Simulation summary

HSE12s run on AlB2-type zirconium diboride finished: cell volume per atom = 10.1 Å³/atom [experiment: volume = 10.18 Å³/atom (diffraction)]
rev-vdW-DF2 run on AlGaBaSe4 (space group P4/nbm, #125), biaxially strained by +1.5% in the (001) plane finished: cell volume per atom = 30.3 Å³/atom
hybrid DFT (HSE06) run on HfTa4 (space group C2/m) (remark: without LO-TO splitting) finished: highest-frequency Γ mode without LO–TO splitting = 146 cm⁻¹
DFT-PBEsol run on ordered Ga0.75Al0.25N (space group R3m, #160), uniaxial strain ∥ [11-20]: -1.6% finished: calculated smallest valence-to-conduction band gap at the same k-point = 2.064 eV [experiment: Ga0.75Al0.25N (alloy, P63mc): band gap = 3.95 eV (film, 106 nm, 300 K, spectroscopic ellipsometry)]
AK13 run on 2H-aluminum phosphide, biaxially strained by +0.8% in the (0001) plane finished: calculated bandgap energy = 3.15 eV [experiment: unstrained AlP (zincblende, F-43m): band gap = 2.52 eV (300 K, indirect)]
rev-vdW-DF2 run on OsGa3 (space group P42/mnm) finished: calculated bandgap energy = 0.66 eV
HSE06+BSE run on zinc orthotitanate (space group C2/m, #12) finished: binding energy Eb of the lowest-energy direct exciton = 0.640 eV, E_opt (first bright exciton) = 3.470 eV, n(589 nm) with excitonic effects = 2.314 [experiment: Zn2TiO4 (Fd-3m): refractive index = 2.17 (at 589 nm)]
DFT (LDA) run on ordered ZnS0.5Se0.25Te0.25 (space group Pm, #6), uniaxial strain ∥ [100]: +0.8% finished: cell volume per atom = 21.6 Å³/atom
SCAN run on sodium lanthanum titanate (space group C2/m, #12) finished: calculated bandgap energy = 4.09 eV
evGW0@r2SCAN run on AlZnAgS3 (space group Cm, #8), constrained to the AgZnGaS3 lattice finished: calculated bandgap energy = 2.77 eV
rVV10 run on Hf3SSe4Te (space group P3m1, #156), uniaxially strained by +1% along [11-20], zero transverse strain finished: wavenumber of the lowest-lying optical phonon at the Brillouin zone centre (negative if imaginary) = 17.34 cm⁻¹
DFT-PBEsol run on ZnSrSi2N4 (space group I-4, #82) finished: cell volume per atom = 11.7 Å³/atom
DFT-PBEsol run on AlTa8 (space group I4/mmm, #139), biaxially strained by -0.5% in the (001) plane finished: N(E) within ~0.2 eV of EF = 1.036 states/eV per atom, strain energy = 0.429 meV per atom, avg. in-plane stress (+ = tension) = -1.010 GPa
WC run on zinc-blende beryllium sulfide, biaxially strained by +2% in the (110) plane finished: strain energy = 7.169 meV per atom, avg. in-plane stress (+ = tension) = 4.151 GPa
DFT-PBEsol run on TiTaWMo (space group Pmmm) finished: N(E) within ~0.2 eV of EF = 1.236 states/eV per atom, Fermi-surface average of vF = 4.795 10⁵ m/s, Voigt–Reuss–Hill shear modulus = 54.67 GPa, Hill-averaged Young's modulus = 151.6 GPa, directionally averaged bare plasma frequency = 7.966 eV, directionally averaged resistivity–mean free path product = 4.676 10⁻¹⁶ Ω m²
DFT (LDA) run on Cd2AuHf (space group F-43m, #216) finished: cell volume per atom = 18.4 Å³/atom